Simulation summary

Task: estimate the PBEsol result for Ca3STe2 in P-3m1 (remark: without LO-TO splitting).
Answer: highest phonon wavenumber at q = 0 (without LO–TO splitting) 254 cm^-1

Task: estimate the HSE06 result for NiRhAl2 in R3m (remark: without LO-TO splitting).
Answer: highest phonon wavenumber at q = 0 (without LO–TO splitting) 397 cm^-1

Q: What does r2SCAN give for ZnMoN2 in P63mc (+3% biaxial strain parallel to (10-10), zero out-of-plane strain) (remark: without LO-TO splitting)?
A: The highest phonon wavenumber at q = 0 (without LO–TO splitting) is 775 cm^-1.

Q: What does HISS give for Z-phase NbCrN (remark: without LO-TO splitting)?
A: The highest phonon wavenumber at q = 0 (without LO–TO splitting) is 615 cm^-1.

Task: estimate the r2SCAN result for K2MgSiS4 in I-42m (remark: without LO-TO splitting).
Answer: highest phonon wavenumber at q = 0 (without LO–TO splitting) 513 cm^-1

Task: estimate the r2SCAN result for Ag2AlBS4 in I-4 (+1.5% (001) biaxial strain) (remark: without LO-TO splitting).
Answer: highest phonon wavenumber at q = 0 (without LO–TO splitting) 601 cm^-1

Task: estimate the HISS result for rock-salt InAs (remark: without LO-TO splitting).
Answer: highest phonon wavenumber at q = 0 (without LO–TO splitting) 107 cm^-1
In the lab, InAs (zincblende, F-43m) shows a highest zone-centre phonon of 217.4 cm⁻¹ (300 K, polarized micro-Raman).

Task: estimate the GFN1-xTB (tight binding) result for ordered Ga0.25Al0.75P0.75Sb0.25 in Amm2 (remark: without LO-TO splitting).
Answer: highest phonon wavenumber at q = 0 (without LO–TO splitting) 384 cm^-1

Q: What does HSE06 give for MnAu2Ga in Fm-3m (+2.4% strain applied along the [110] axis) (remark: without LO-TO splitting)?
A: The highest phonon wavenumber at q = 0 (without LO–TO splitting) is 172 cm^-1.

Task: estimate the N12 result for Rb2LiYI6 in Fm-3m (on the lattice of Cs2LiYI6) (remark: without LO-TO splitting).
Answer: highest phonon wavenumber at q = 0 (without LO–TO splitting) 173 cm^-1

Q: What does HSE06 give for RuRh2Pt in I-4m2 (+1% uniaxial strain along [001]) (remark: without LO-TO splitting)?
A: The highest phonon wavenumber at q = 0 (without LO–TO splitting) is 216 cm^-1.

Q: What does HSE06+D3(BJ) give for Y2H2SeS3 in Pm (-0.75% strain applied along the [010] axis) (remark: without LO-TO splitting)?
A: The highest phonon wavenumber at q = 0 (without LO–TO splitting) is 2663 cm^-1.

Q: What does r2SCAN give for Ca3MgCu2 in P4/mmm (+0.5% biaxial strain in the (100) plane) (remark: without LO-TO splitting)?
A: The highest phonon wavenumber at q = 0 (without LO–TO splitting) is 206 cm^-1.

Task: estimate the PBEsol result for CuGa3P2Te2 in P-4m2 (remark: without LO-TO splitting).
Answer: highest phonon wavenumber at q = 0 (without LO–TO splitting) 340 cm^-1

Task: estimate the HSE06 result for Cd3BiClI2 in Pm (remark: without LO-TO splitting).
Answer: highest phonon wavenumber at q = 0 (without LO–TO splitting) 180 cm^-1

Task: estimate the HSE06 result for Hf3TiCN3 in Pmmm (remark: without LO-TO splitting).
Answer: highest phonon wavenumber at q = 0 (without LO–TO splitting) 660 cm^-1

Task: estimate the PBEsol result for As3AlN3Sb in Cm (remark: without LO-TO splitting).
Answer: highest phonon wavenumber at q = 0 (without LO–TO splitting) 745 cm^-1

Q: What does PBEsol give for SrPb5S6 in C2/m (pressurized to 1.5 GPa) (remark: without LO-TO splitting)?
A: The highest phonon wavenumber at q = 0 (without LO–TO splitting) is 242 cm^-1.

Q: What does HSE06 give for In2SnTeO8 in Cmmm (pressurized to 2 GPa) (remark: without LO-TO splitting)?
A: The highest phonon wavenumber at q = 0 (without LO–TO splitting) is 789 cm^-1.

Q: What does PBEsol give for HfSn2 in Cmcm (-1.5% (001) biaxial strain) (remark: without LO-TO splitting)?
A: The highest phonon wavenumber at q = 0 (without LO–TO splitting) is 178 cm^-1.

Q: What does PBEsol give for Ta3Mn3Ir3Al2Tl in Imm2 (-2.25% biaxial strain parallel to (001), zero out-of-plane strain) (remark: without LO-TO splitting)?
A: The highest phonon wavenumber at q = 0 (without LO–TO splitting) is 353 cm^-1.

Task: estimate the r2SCAN+D3(BJ) result for Rh3P3I5F in P31m (remark: doubtful; without LO-TO splitting).
Answer: highest phonon wavenumber at q = 0 (without LO–TO splitting) 486 cm^-1

Q: What does PBEsol give for NbAu in Pmma (remark: without LO-TO splitting)?
A: The highest phonon wavenumber at q = 0 (without LO–TO splitting) is 206 cm^-1.

Q: What does r2SCAN give for Fe3PbGe2 in P-6m2 (remark: without LO-TO splitting)?
A: The highest phonon wavenumber at q = 0 (without LO–TO splitting) is 271 cm^-1.

Q: What does PBEsol give for CsBaSb in P4/nmm (remark: without LO-TO splitting)?
A: The highest phonon wavenumber at q = 0 (without LO–TO splitting) is 109 cm^-1.

Q: What does r2SCAN+D3(BJ)-ATM give for BaSnWO6 in P312 (in the unit cell of SrSnWO6) (remark: without LO-TO splitting)?
A: The highest phonon wavenumber at q = 0 (without LO–TO splitting) is 813 cm^-1.

Q: What does PBEsol give for K4AgCl5 in R-3m (remark: without LO-TO splitting)?
A: The highest phonon wavenumber at q = 0 (without LO–TO splitting) is 209 cm^-1.

Task: estimate the r2SCAN+D3(BJ)-ATM result for SrMoSe4 in I41/a (remark: without LO-TO splitting).
Answer: highest phonon wavenumber at q = 0 (without LO–TO splitting) 355 cm^-1

Task: estimate the HSE06+D3(BJ) result for Bi2OSe2 in C2/m (on the lattice of Bi2OS2) (remark: without LO-TO splitting).
Answer: highest phonon wavenumber at q = 0 (without LO–TO splitting) 560 cm^-1

Task: estimate the r2SCAN result for Rb2AcBiS4 in P2/m (pressurized to 6 GPa) (remark: without LO-TO splitting).
Answer: highest phonon wavenumber at q = 0 (without LO–TO splitting) 285 cm^-1

Q: What does PET-OMAD-S (machine-learned potential) give for Ca4PAsBr2 in P2/m (remark: without LO-TO splitting)?
A: The highest phonon wavenumber at q = 0 (without LO–TO splitting) is 269 cm^-1.

Q: What does PBEsol give for NbRh5 in Cmmm (+2.4% biaxial strain parallel to (001), zero out-of-plane strain) (remark: without LO-TO splitting)?
A: The highest phonon wavenumber at q = 0 (without LO–TO splitting) is 226 cm^-1.